Computed values

Crystal & Space group & Functional & Volume [Å³ per atom] & measured \\
\hline
Hf₃TiIn₂Al₂ & I4mm, tetragonal & PBEsol & 18.9 & - \\
ScSbO₄ & Cmmm, orthorhombic & r2SCAN & 11.9 & - \\
RhCo & P4mm, tetragonal & PBEsol & 12.1 & - \\
zirconium germanate & P4/nbm, tetragonal & PBEsol & 10.3 & ZrGeO4 (I41/a): volume 10.41 Å³/atom (diffraction) \\
Ta₅W₄Pd & P4/mmm, tetragonal & PBEsol & 16.5 & - \\
titanium arsenide & Cmcm, orthorhombic & PET-MAD-S 1.6 (machine-learned potential) & 17.3 & - \\
K₂Mg₂AsSb & P4mm, tetragonal & PBEsol & 28.8 & - \\
Hf2PtSi3 & Fmmm & PBEsol & 16.4 & - \\
Cs₄RhO₄ & C2/m, monoclinic & PBEsol & 23.7 & - \\
RuPd₃Si₃Ge & Pm, monoclinic & optPBE-vdW & 15.2 & - \\
Ir₂Pt & I4/mmm, tetragonal & r²SCAN+SOC & 14.6 & - \\
RuBi₂ & Pnnm, orthorhombic & SOGGA & 23.2 & - \\
LiTaO₂ & P6₃/mmc, hexagonal & SevenNet-0 (machine-learned potential) & 9.8 & - \\
Ti₄RhAg & P4/mmm, tetragonal & r2SCAN & 16.2 & - \\
PdSnSe4 & C2/m & SCAN+rVV10 & 23.4 & - \\
Ga4Se3S & Cm & rVV10 & 24.8 & - \\